With revTPSS, we obtain for AlGaAs2 (Cm) (remark: doubtful: it includes the strain energy of another functional's geometry) a relative energy vs. Cm ordering of -0.428 meV per atom. Calculations on rock-salt chromium nitride with GGA-PBE (remark: not the ground state) yield a net magnetization of 1.23 Bohr magnetons per atom. With HSEsol, we obtain for InBiGaAlSb₄ (Ama2) a computed energy gap of 0.00 eV. Calculations on paraelectric lithium niobate (at 4 GPa) with HSE06@PBE yield a computed energy gap of 4.60 eV. When LiNbO3 (R3c) at ambient pressure is measured, the band gap is 3.76 eV (powder, diffuse reflectance). Calculations on LuScSi₂O₇ (C2) (-0.8% biaxial strain in the (010) plane) with GGA-PBE yield a computed lowest direct band-gap energy E_dir of 4.728 eV. With GGA-PBEsol, we obtain for the tantalum niobium carbide TaNbC₂ (P6̄) a density of 10.37 g/cm3, a mean nearest-neighbour distance of 2.155 angstrom, an a of 5.246 angstrom, a c-axis lattice parameter of 6.006 angstrom and a mean distance between the carbon site and the 5 closest atoms of 2.178 angstrom. With rev-vdW-DF2, we obtain for HfTe₂ (hafnium ditelluride) (P3̄m1) a near-Fermi-level density of states (DOS, window half-width ≈ 0.2 eV) of 0.190 states/eV per atom and an average Fermi velocity of 4.022 10⁵ m/s. Calculations on TiNiGeSi (Pm) (+0.8% biaxial strain in the (001) plane) with GGA-PBEsol yield an a of 5.990 angstrom, a b of 2.907 angstrom, a c-axis lattice parameter of 6.454 angstrom, a density of 6.129 g/cm3, a mean nearest-neighbour distance of 2.420 angstrom and a d_min(Ti–first shell) of 2.573 angstrom. Calculations on the hafnium tungsten oxide HfWO₅ (I4mm) with vdW-DF yield a formation energy from the elements of -2.77 eV atom⁻¹. Calculations on Al₈AsPSb₆ (Amm2) (+5.4% shear strain between [001] and [100]) with r²SCAN yield a m_h* (harmonic average over directions) of 0.223 m0, a strain energy E_s of 11.22 meV per atom and a shear stress component of 2.430 GPa. Calculations on intermetallic Ir₄AlGa₃ (Im3̄m) with GGA-PBE yield a cell volume per atom of 14.2 Å3/atom. With SevenNet-l3i5 (machine-learned potential), we obtain for intermetallic TaW₆ (Fmmm) (-2% biaxial strain in the (010) plane) a cell volume per atom of 16.2 Å3/atom. With GGA-PBE, we obtain for V6Cu2CO (P4/mmm) (-1.5% biaxial strain in the (001) plane) a near-Fermi-level density of states (DOS, window half-width ≈ 0.2 eV) of 1.007 states/eV per atom, a strain energy E_s of 6.524 meV per atom and an avg. in-plane stress (+ = tension) of -6.110 GPa. Calculations on the cadmium gallium tin oxide Cd₃Ga₂SnO₈ (Cm) with r²SCAN+rVV10 (remark: doubtful) yield a m_h* (harmonic average over directions) of 2.109 m0. With GGA-PBE, we obtain for Mn₂₁B₆Sn₂ (Fm3̄m) a max. atomic spin moment m_s of 2.230 Bohr magnetons. Calculations on W2MoO9 (Cmmm) (-1% uniaxial strain along [100]) with GGA-PBE yield a cell volume per atom of 15.2 Å3/atom. Calculations on intermetallic Ni₂Co₅Pt₃ (P3m1) with GGA-PBE yield a net magnetization of 1.09 Bohr magnetons per atom. With HSE, we obtain for Rb4TiSe4 (P-43m) a computed lowest direct band-gap energy E_dir of 3.280 eV. Calculations on the ruthenium iridium oxide RuIr₃O₈ (R3̄) (-0.8% biaxial strain in the (0001) plane) with MACE-MPA-0 (machine-learned potential) yield a strain energy E_s of 1.878 meV per atom and an avg. in-plane stress (+ = tension) of -3.752 GPa. Calculations on intermetallic IrRh₂Co₉ (P6̄2m) with GGA-PBE yield a net magnetization of 1.41 Bohr magnetons per atom. Calculations on AlV2O4 (Fd-3m) (started as Imma) with DFT-LDA (remark: not the ground state; doubtful: the cell's symmetry or starting geometry may have kept it from a lower structure) yield a max. atomic spin moment m_s of 0.000 Bohr magnetons and a total-energy difference E − E_Fd3̄m of -0.03 meV per atom. Calculations on Ga4TeSe2S (P3m1) with DFT-LDA yield a computed lowest direct band-gap energy E_dir of 0.539 eV. With GGA-PBE, we obtain for intermetallic IrPt₇ (Cmmm) (-1.5% biaxial strain in the (001) plane, other dimensions held) a near-Fermi-level density of states (DOS, window half-width ≈ 0.2 eV) of 1.555 states/eV per atom. Calculations on MnS₂ (manganese disulfide) (Pnnm) (+3% biaxial strain in the (001) plane) with SevenNet-l3i5 (machine-learned potential) yield a strain energy E_s of 12.84 meV per atom and an avg. in-plane stress (+ = tension) of 4.516 GPa. With GGA-PBEsol, we obtain for CO₂ (carbon dioxide) (P6₃22) a computed lowest direct band-gap energy E_dir of 5.840 eV. With PET-OMat-S (machine-learned potential), we obtain for intermetallic IrRh₄Al₅ (P4/m) a lowest zone-centre optic mode frequency (negative when imaginary) of 106.0 cm-1. Calculations on the rhenium platinum tin antimonide Re₂Pt₂SnSb (R3m) with PW91 yield a net magnetization of 0.39 Bohr magnetons per atom. With r²SCAN, we obtain for Cd₆Se₅Te (P3m1) a cell volume per atom of 29.9 Å3/atom. Calculations on CaSO4 (F-43m) (at 1 GPa) with SCAN yield a cell volume per atom of 24.8 Å3/atom. In the lab, CaSO4 (Cmcm) at ambient pressure shows a volume of 12.71 Å³/atom (diffraction). With DFT-LDA, we obtain for the copper bismuth hydride CuBiH₄ (Cmmm) (at 4 GPa) a near-Fermi-level density of states (DOS, window half-width ≈ 0.2 eV) of 0.225 states/eV per atom. With GGA-PBE, we obtain for the titanium manganese copper arsenide TiMnCuAs (I4₁/amd) a cell volume per atom of 14.3 Å3/atom. With PBEsol+D3, we obtain for InAlSb2 (R3m) (+2.25% shear strain between [1-100] and [0001]) a computed lowest direct band-gap energy E_dir of 0.516 eV.